Simulation summary

Sc2CCl2 (R-3m, #166)
functional: r²SCAN+rVV10
E_form: -1.88 eV/atom

Ni4B3 (P21/c, #14), (10-2) facet, spin-paired calculation
functional: r²SCAN
surface energy σ: 2.22 J/m^2

Mn3Co (P4/mmm), (112) surface
functional: r²SCAN
surface energy σ: 2.07 J/m^2

Sr6Zn2As2Se5 (R-3m, #166)
functional: r²SCAN+rVV10
K0: 51 GPa

Cu2Ga2Si3P4S4 (P-4, #81)
functional: a search for surface states (r²SCAN)
calculated total extent of surface states into the band gap: 0.00 eV
calculated in-gap extent of occupied surface states above the bulk VBM: 0.00 eV
calculated energy depth to which empty surface states extend into the bandgap: 0.00 eV

KAgCuSbS4 (I-4, #82)
functional: HSE06+D3
average volume per atom: 22.7 Å^3/atom

beta-Ca2SiO4, site: Ca1
functional: an estimate of Ce³⁺'s light (r²SCAN+U ΔSCF and a learned potential's force constants, scaled to measurement)
estimated Ce³⁺ 5d→4f emission energy: 3.17 eV

Sr3Bi8ZnO24 (P-31m)
functional: r²SCAN+rVV10
E_form: -1.42 eV/atom

CuMgBeAlS4 (Pc, #7)
functional: HSEsol
average volume per atom: 18.0 Å^3/atom

dimorphite (As4S3) (Pnma)
functional: HSE06
calculated E_gap: 2.71 eV

Mo3Ir (Pm-3n), (100) surface
functional: PBEsol
surface energy σ: 3.17 J/m^2

Hf3N4 (C2/m, #12)
functional: HSE06
calculated E_gap: 1.89 eV
lab value: Hf3N4 (I-43d): band gap 1.8 eV (at an unstated temperature, by x-ray absorption and emission)

CoRhGeO5 (P21/c, #14), (111) facet, spin-paired calculation
functional: r²SCAN
surface energy σ: 1.54 J/m^2

Rb2Zn2ZrSeS4 (Cmcm, #63)
functional: r²SCAN
shear elastic modulus: 19 GPa
modulus of elasticity in tension: 48 GPa

wurtzite-kesterite Ag2ZnSnS4, (110) facet
functional: r²SCAN+rVV10
surface energy σ: 0.42 J/m^2

TlCuZn10S12 (Cm, #8)
functional: r²SCANh
E_form: -0.89 eV/atom